Computed values

- matlockite-type SrFBr, -2% strain applied along the [110] axis: DFT-r2SCAN (remark: doubtful) hole mass (harmonic mean over directions) 1.537 m_e
- calcite-type scandium borate (No. 167): MACE-MPA-0 (machine-learned potential) (remark: without LO-TO splitting) highest zone-center phonon frequency 1178 cm⁻¹
- chromium trioxide (No. 40), -1.5% strain applied along the [001] axis: PBE+D3(BJ) lattice constant a 5.752 Å, lattice constant b 8.542 Å, lattice constant c 4.711 Å, density 2.870 g/cm³, mean distance to the nearest neighbour 1.626 Å, shortest distance from O to its first shell of neighbours 1.580 Å [experimental value: CrO3 (Ama2): a = 5.743, b = 8.557, c = 4.789 Å (diffraction, on the paper's own axes); unstrained CrO3 (Ama2): density = 2.8 g/cm³]
- TiO2 (Fd-3m), -0.75% biaxial strain in the (110) plane: DFT-PBEsol (remark: doubtful) lowest optical phonon at the zone centre (negative if imaginary) -42.34 cm⁻¹
- LiCuZrS₃ (No. 63), +2.25% isotropic strain within the (001) plane: WC theoretical band gap 0.59 eV
- PtPdSi (F-43m), -3% uniaxial strain along [001]: rev-vdW-DF2 (remark: without LO-TO splitting) highest zone-center phonon frequency 327 cm⁻¹
- Cs₂LiVS₄ (No. 70), -1.2% strain applied along the [010] axis: DFT (LDA) theoretical smallest direct gap 1.441 eV
- Hg₅S₃Se₂ (No. 160): DFT-r2SCAN density 7.576 g/cm³, mean distance to the nearest neighbour 2.601 Å, lattice constant a 4.269 Å, lattice constant c 52.38 Å, mean distance from the Hg site to its 4 nearest neighbours 2.617 Å
- Mn₉PtNi₂ (No. 123): PET-OMat-S (machine-learned potential) (remark: not the ground state; without LO-TO splitting) highest zone-center phonon frequency 253 cm⁻¹
- TiW (No. 65): DFT (LDA) volume 15.3 Å³ per atom
- Nb₂CN (No. 156), -2% strain applied along the [11̄00] axis: DFT-PBE volume 13.6 Å³ per atom
- VPF (Cmmm): DFT-PBEsol (remark: not the ground state) density of states within about 0.2 eV of the Fermi level 0.547 states/eV per atom, spin polarisation near the Fermi level 61.45 %, largest spin moment on one atom 1.994 μB
- La₂ScAlO₆ (No. 123): rev-vdW-DF2 (remark: doubtful: it includes the strain energy of another functional's geometry) formation energy -3.58 eV per atom
- La₄Rh₃ (No. 220), +0.5% isotropic strain within the (110) plane: DFT-r2SCAN density of states within about 0.4 eV of the Fermi level 0.550 states/eV per atom, energy relative to the unstrained cell 0.269 meV/atom, mean in-plane stress, positive in tension 0.379 GPa
- SnSiO₄ (No. 65), +1% isotropic strain within the (010) plane: DFT-PBE theoretical smallest direct gap 1.865 eV
- GaAl2B3Sb6 (P3m1): DFT-PBEsol formation energy 0.31 eV per atom
- SnSiGe₂ (No. 115): PET-OMAD-S (machine-learned potential) volume 24.6 Å³ per atom
- HfTa₂NbC₄ (No. 25): PET-OMAD-S (machine-learned potential) shear modulus (Hill average) 156.6 GPa, Young's modulus (Hill average) 396.0 GPa, Poisson's ratio (Hill average) 0.264, longitudinal speed of sound in a polycrystal 6.232 km/s, transverse speed of sound in a polycrystal 3.528 km/s, elastic Debye temperature 521.5 K
- Sr₂TiSnO₆ (No. 123): DFT-PBE lattice constant a 4.031 Å, lattice constant c 8.024 Å, density 5.576 g/cm³, mean distance to the nearest neighbour 2.144 Å
- Sc2AlGaN4 (Cm): r2SCAN+D3(BJ)-ATM formation energy -1.47 eV per atom
- Mo₄FeCoB₄ (No. 83), -2% isotropic strain within the (110) plane: DFT (LDA) density of states within about 0.2 eV of the Fermi level 0.587 states/eV per atom, spin polarisation near the Fermi level -10.23 %, largest spin moment on one atom 1.951 μB
- Mo₂SeS₃, ultrathin sheet, in-plane εxx = εyy = -0.8%: Stillinger-Weber (force field) lowest optical phonon at the zone centre (negative if imaginary) 136.1 cm⁻¹
- In₅AlP₅As (No. 156), +1.6% strain applied along the [11̄00] axis: DFT-PBEsol mean transverse strain -0.437 %
- Zn₂SnSiO₆ (No. 146), +1% isotropic strain within the (112̄0) plane: rigid-ion Morse (force field) energy relative to the unstrained cell 2.220 meV/atom, mean in-plane stress, positive in tension 3.560 GPa
- SnGeSi₂O₈ (No. 5), +2% isotropic strain within the (010) plane: PBE0@PBE theoretical band gap 6.12 eV
- Ga₂AlAs₃ (No. 115): DFT-PBEsol volume 23.0 Å³ per atom
- AgAuCu₂In₈ (No. 89): DFT-PBEsol volume 20.5 Å³ per atom
- double perovskite cesium silver indium bromide, under 6 GPa: PBEsol+D3(BJ) volume 27.5 Å³ per atom
- InGaSb2 (P3m1): DFT-PBEsol (remark: without LO-TO splitting) highest zone-center phonon frequency 204 cm⁻¹
- L12 Ni₃Mn (No. 221): PW91 net magnetic moment 1.12 μB per atom [experimental value: saturation moment per atom = 1.1 μB (Cu3Au type, 0 K, ordered)]
- TaNb₂Se₆ (No. 12), +1.5% isotropic strain within the (001) plane: PBE+D3(BJ) volume 21.3 Å³ per atom
- Cd₂SeTe (No. 156): r2SCAN+rVV10 (remark: doubtful: it includes the strain energy of another functional's geometry) energy relative to the R3m structure 1.47 meV/atom